Q: What does PBEsol+DMFT give for Ni₄Pt₃ (Imm2)?
A: The calculated band gap is 0.0 eV.

Q: What does DFT-LDA give for NiAu₄Cu₃ (Pmmm)?
A: The calculated band gap is 0.0 eV.

Task: estimate the r²SCAN result for Cs3SbF6 (R3) (on the lattice of Rb3SbF6).
Answer: calculated band gap 5.1 eV

Q: What does evGW@r2SCAN give for Cs2PbTe2 (Ibam) (+2.4% biaxial strain in the (001) plane)?
A: The calculated band gap is 2.8 eV.

Task: estimate the HSE result for Ta3NbW2Co2 (Pmm2).
Answer: calculated band gap 0.0 eV

Task: estimate the HSE result for Tl₂GeI₄ (I4/mmm).
Answer: calculated band gap 0.9 eV

Q: What does AM05 give for BiFeO3 (R3c) (remark: not the ground state)?
A: The calculated band gap is 0.0 eV.

Task: estimate the GGA-PBEsol result for TiNbC (P3m1) (P3m1 order with 50% unlike pairs).
Answer: calculated band gap 0.0 eV

Q: What does GW (G0W0@PBE) give for Hf₂SSe₃ (P3m1)?
A: The calculated band gap is 1.2 eV.
Experimentally, Hf2SSe3 (alloy, P-3m1) has a band gap of 1.35 eV (300 K, optical absorption edge).

Task: estimate the HSE result for ScAlPAs (I4₁md).
Answer: calculated band gap 0.0 eV

Task: estimate the optB88-vdW result for RePd₅ (Cmmm).
Answer: calculated band gap 0.0 eV

Q: What does HSE12 give for MgHf5 (P-62m)?
A: The calculated band gap is 0.0 eV.

Task: estimate the GGA-PBEsol result for Ba₃Pd₂Cd₂ (Immm).
Answer: calculated band gap 0.0 eV

Q: What does ωB97X give for Ba2SeH2 (I4/mmm) (+1.6% uniaxial strain along [100], other dimensions held)?
A: The calculated band gap is 7.6 eV.

Task: estimate the r²SCAN result for AgZnVO4 (I-4).
Answer: calculated band gap 2.4 eV

Task: estimate the HSE result for Sr2LuBiO6 (C2/m) (+1.6% biaxial strain in the (010) plane, other dimensions held).
Answer: calculated band gap 3.4 eV

Q: What does HSE give for ZnHg₃Te₄ (P-43m)?
A: The calculated band gap is 0.4 eV.

Q: What does r²SCAN give for Ge9Sn (I-4) (+1.6% biaxial strain in the (001) plane)?
A: The calculated band gap is 0.0 eV.
When Ge0.9Sn0.1 (alloy, Fd-3m) is measured, the smallest direct gap is 0.53 eV (film, 59 nm, 82 K, photovoltage spectroscopy).

Q: What does HISS give for graphite (C) (P63/mmc) (+1.5% uniaxial strain along [1-100])?
A: The calculated band gap is 0.0 eV.
Experiment gives unstrained C (graphite, P63/mmc) a band gap of 0.0 eV (0 K).

Q: What does DFT-LDA give for CrS₂ (Fmm2)?
A: The calculated band gap is 0.5 eV.

Task: estimate the DD-r2SCANH result for matlockite-type CaFCl.
Answer: calculated band gap 9.3 eV

Task: estimate the M08-HX result for TiGeO₄ (I-4m2).
Answer: calculated band gap 7.7 eV

Task: estimate the HSE result for Pb₅SnTe₆ (C2/m).
Answer: calculated band gap 0.9 eV

Task: estimate the r2SCAN+D3(BJ) result for C₆H₄INO₂ (P-1) (at 1.5 GPa).
Answer: calculated band gap 2.6 eV

Q: What does rVV10 give for CSe₂ (Pnma)?
A: The calculated band gap is 1.7 eV.

Q: What does r²SCAN give for Mg3BN3 (P4/mmm)?
A: The calculated band gap is 0.6 eV.

Task: estimate the r²SCAN result for C₁₈H₈N₄O₂ (C2/m).
Answer: calculated band gap 1.7 eV

Q: What does GGA-PBEsol give for HgCuO (P2₁/m) (in the InCuO lattice)?
A: The calculated band gap is 0.0 eV.

Q: What does HSE give for Ba2BiTaO6 (C2/m) (-1.5% biaxial strain in the (010) plane)?
A: The calculated band gap is 3.5 eV.
Experiment gives Ba2BiTaO6 (R-3) a band gap of 3.2 eV (film, 40 nm, optical absorption).

Task: estimate the HSE result for 27H-SiC (P3m1) (-0.5% biaxial strain in the (0001) plane).
Answer: calculated band gap 2.8 eV
In the lab, unstrained SiC (4H, P63mc) shows a band gap of 3.3 eV (approximate).

Q: What does optPBE-vdW give for InSe (C2/m) ((100) plane strained biaxially by -1%)?
A: The calculated band gap is 0.9 eV.
In the lab, unstrained InSe (phase not stated) shows a band gap of 1.23 eV (single crystal, 298 K, indirect).

Q: What does r²SCAN give for Rb₂AgTlF₆ (C2/m)?
A: The calculated band gap is 1.0 eV.